1. HfZr<sub>2</sub>NbO<sub>8</sub> (P-4m2), -1% biaxial strain in the (110) plane: MACE-MPA-0 (machine-learned potential) energy relative to the unstrained cell 3.058 meV/atom, mean in-plane stress, positive in tension -4.384 GPa
2. Ba<sub>2</sub>ScNbO<sub>6</sub> (Pmm2), +2.4% biaxial strain in the (010) plane, other dimensions held: DFT (PBEsol) energy relative to the unstrained cell 14.74 meV/atom, mean in-plane stress, positive in tension 6.812 GPa
3. ZrSi2O6 (C222): PET-OMAD-S (machine-learned potential) volume 17.1 Å³ per atom
4. YBaCuMnO<sub>5</sub> (P4mm): PET-OMat-S (machine-learned potential) bulk modulus 104 GPa
5. ordered Sc<sub>0.75</sub>Al<sub>0.25</sub>N (I4/mmm): DFT (PBE) bulk modulus 205 GPa
6. CdGeSTe (R3m): PET-OMat-S (machine-learned potential) elastic constant C11 63.22 GPa, elastic constant C12 27.87 GPa, elastic constant C13 5.77 GPa, elastic constant C33 25.23 GPa, elastic constant C44 -8.87 GPa
7. Rb<sub>3</sub>Co<sub>2</sub>F<sub>9</sub> (P6<sub>3</sub>/mmc): PBE+U largest spin moment on one atom 3.230 μB
8. ordered Ta<sub>0.4</sub>Nb<sub>0.6</sub>N (C2/m): DFT (PBEsol) formation energy -1.17 eV per atom
9. cadmium gallate spinel, -2% uniaxial strain along [110]: PET-MAD-S 1.6 (machine-learned potential) energy relative to the unstrained cell 2.384 meV/atom, uniaxial stress, positive in tension -3.276 GPa
10. TlHg<sub>3</sub> (Pm-3m): r2SCAN meta-GGA volume 27.5 Å³ per atom [experiment: volume 24.72 Å³/atom (diffraction)]
11. Ru (ruthenium), +1.5% biaxial strain in the (10-10) plane: DFT (PBE) density of states within about 0.2 eV of the Fermi level 0.875 states/eV per atom, mean Fermi velocity 6.103 10⁵ m/s, energy relative to the unstrained cell 12.23 meV/atom, mean in-plane stress, positive in tension 9.356 GPa
12. Al<sub>2</sub>RuFeO<sub>6</sub> (R3): PET-OMat-S (machine-learned potential) elastic constant C44 85.46 GPa, Poisson's ratio (Hill average) 0.287, longitudinal speed of sound in a polycrystal 7.608 km/s, transverse speed of sound in a polycrystal 4.159 km/s, elastic Debye temperature 643.8 K
13. AsAlO<sub>3</sub> (R3m), at 6 GPa: DFT (PBE) change in volume -5.269 %
14. Ti<sub>5</sub>CN<sub>4</sub> (I4/m), +0.8% biaxial strain in the (001) plane: DFT (PBEsol) density of states within about 0.2 eV of the Fermi level 0.384 states/eV per atom, energy relative to the unstrained cell 2.297 meV/atom, mean in-plane stress, positive in tension 5.083 GPa
15. PtSi (platinum silicide) (F-43m): SevenNet-0 (machine-learned potential) volume 20.3 Å³ per atom [experiment: PtSi (Pnma): volume 14.79 Å³/atom (diffraction)]
16. ordered Zr<sub>0.5</sub>Ti<sub>0.5</sub>O<sub>2</sub> (P-4m2), at 2 GPa: DFT (PBEsol) (remark: doubtful) mean electron effective mass 1.03 electron masses
17. hexagonal zinc selenide: MACE-MPA-0+D3(BJ) (machine-learned potential) volume 22.9 Å³ per atom [experiment: volume 22.39 Å³/atom (diffraction)]
18. ScInO<sub>3</sub> (R3c), at 12 GPa: DFT (PBEsol) lowest optical phonon at the zone centre (negative if imaginary) 149.6 cm⁻¹, mean electronic relative permittivity 4.712, long-wavelength refractive index (mean over directions) 2.171, birefringence (extraordinary less ordinary index) -0.084
19. MgHgW<sub>2</sub>O<sub>8</sub> (P2): DFT (PBE) (remark: doubtful) mean electron effective mass 1.77 electron masses
20. beta-silicon nitride, started as P63/m: HSE06@PBE theoretical smallest direct gap 6.032 eV [experiment: Si3N4 (cubic spinel, Fd-3m): band gap 4.8 eV (powder, soft X-ray absorption and emission spectroscopy)]
21. WMoSe4, sheet: HSEsol (remark: doubtful: the step to a band edge, which was taken from another method's bands, may not hold here) theoretical band gap 0.32 eV
22. MnPSe<sub>3</sub> (manganese phosphorus triselenide) (R-3), at 2 GPa: rSCAN theoretical band gap 1.13 eV [experiment: MnPSe3 (R-3) at ambient pressure: optical gap 2.5 eV]
23. InGa4P5 (R3m): PET-OMat-S (machine-learned potential) formation energy -0.36 eV per atom
24. WMoGe<sub>2</sub>Si<sub>2</sub> (Cm): PET-OMat-S (machine-learned potential) volume 14.5 Å³ per atom